First-principles data

KAgMg₂F₆ in P4/mmm, No. 123 was studied in HSE06 hybrid DFT, where its calculated minimum direct band gap equals 5.57 eV.
Within r2SCAN+D4, zirconium tetrachloride in Imma, No. 74 is found to have a calculated minimum direct band gap of 2.65 eV.
K₄NaAlS₄ in I222, No. 23 was studied in HSE06 hybrid DFT, where its calculated minimum direct band gap equals 3.95 eV, its mass density equals 1.95 g/cm³ and its signed distance to the hull of all other phases (positive above) equals 1 meV/atom.
In experiments on Li3TaO4 (C2/c), the smallest direct gap is 4.85 eV (diffuse reflectance). Within HSE06 hybrid DFT, beta-lithium orthotantalate is found to have a calculated minimum direct band gap of 6.30 eV.
Within r2SCAN+D4, CuNbCl₆ in Cm, No. 8 is found to have a calculated minimum direct band gap of 1.40 eV.
Within r2SCAN+rVV10, lithium tetrafluoroaurate in P2₁/c, No. 14 is found to have a calculated minimum direct band gap of 2.57 eV.
Measurements on RbBe2(BO3)F2 (R32) find an optical gap of 8.18 eV (UV absorption edge). RBBF in R32, No. 155 was studied in HSE06 hybrid DFT, where its calculated minimum direct band gap equals 7.95 eV.
PdBrCl in P3m1, No. 156 was studied in HSE06 hybrid DFT, where its calculated minimum direct band gap equals 2.37 eV.
Within HSE06 hybrid DFT, Sn₂Nb₂O₇ in I4₁, No. 80 is found to have a calculated minimum direct band gap of 1.90 eV.
scandium fluoride in P3̄c1, No. 165 was studied in HSE06 hybrid DFT, where its calculated minimum direct band gap equals 7.63 eV.
LiB₃N₃I in P3, No. 143 was studied in rev-vdW-DF2, where its calculated minimum direct band gap equals 3.93 eV.
Sm3SbO7 in Amm2 was studied in r2SCANh (remark: 4f levels left out), where its calculated minimum direct band gap equals 4.96 eV.
SrAuH in P4/nmm, No. 129 was studied in HSE06 hybrid DFT, where its calculated minimum direct band gap equals 1.32 eV, its mass density equals 7.64 g/cm³ and its signed distance to the hull of all other phases (positive above) equals 84 meV/atom.
lithium zirconium chloride in P3̄1m, No. 162 was studied in HSE06 hybrid DFT, where its calculated minimum direct band gap equals 4.71 eV.
Within HSE06 hybrid DFT, TlPbAcCl₆ in Imm2, No. 44 is found to have a calculated minimum direct band gap of 4.51 eV.
TaI₂ClF₆ in C2/c, No. 15 was studied in r2SCAN meta-GGA, where its calculated minimum direct band gap equals 1.39 eV.
monoclinic BaCO3 in P21/m was studied in HSE06 hybrid DFT, where its calculated minimum direct band gap equals 6.41 eV.
In experiments on Cu2ZnGeS4 (I-42m), the band gap is 2.25 eV (stannite, 300 K, direct) and the density is 4.354 g/cm³ (stannite, 300 K, X-ray). Within HSE06 hybrid DFT, stannite copper zinc germanium sulfide in I4̄2m, No. 121 is found to have a calculated minimum direct band gap of 1.71 eV and a mass density of 4.32 g/cm³.
Within r2SCAN meta-GGA, AgYTe₂ in P3m1, No. 156 is found to have a calculated minimum direct band gap of 2.00 eV.
Within HSE06 hybrid DFT, Ba₂CrS₂Br₂ in I4/mmm, No. 139 is found to have a calculated minimum direct band gap of 2.71 eV.
Within r2SCAN meta-GGA, Ba2TiGe2O8 in P4bm is found to have a calculated minimum direct band gap of 4.55 eV.
Within HSE06 hybrid DFT, AlBN₂ in R3̄m, No. 166 is found to have a calculated minimum direct band gap of 5.67 eV, a mass density of 2.94 g/cm³ and a signed distance to the hull of all other phases (positive above) of 405 meV/atom.
Within HSE06 hybrid DFT, Zn3Ga2Si3N8 in P-4 is found to have a calculated minimum direct band gap of 4.30 eV.
Al₂BP₃O₁₂ in P1, No. 1 was studied in HSE06 hybrid DFT, where its calculated minimum direct band gap equals 7.74 eV.
LiTiCoSi in F4̄3m, No. 216 was studied in r2SCAN+rVV10, where its calculated minimum direct band gap equals 1.92 eV.
RbNaF₂ in P4/nmm, No. 129 was studied in HSE06 hybrid DFT, where its calculated minimum direct band gap equals 7.91 eV.
Within HSE06 hybrid DFT, LiReO4·H2O in P-1 is found to have a calculated minimum direct band gap of 5.80 eV.
Within HSE06 hybrid DFT, PON in I212121 is found to have a calculated minimum direct band gap of 7.24 eV.
When PbClF (P4/nmm) is measured, the band gap is 5.2 eV (single crystal, reflection spectroscopy). PbClF in P-62m was studied in HSE06 hybrid DFT, where its calculated minimum direct band gap equals 4.30 eV.
Within HSE06 hybrid DFT, AlNH₂ in P3m1, No. 156 is found to have a calculated minimum direct band gap of 6.37 eV.
Experimentally, WS2 (P63/mmc) has a smallest direct gap of 1.97 eV (roughly, as the A exciton's energy, at an unstated temperature, by spectroscopic ellipsometry, on exfoliated multilayer flakes). tungstenite (tungsten disulfide) in P6₃/mmc, No. 194 was studied in HSE06 hybrid DFT, where its calculated minimum direct band gap equals 2.24 eV.
Within GGA-PBEsol, LiSnAsTe in Pmn2₁, No. 31 is found to have a calculated minimum direct band gap of 0.22 eV.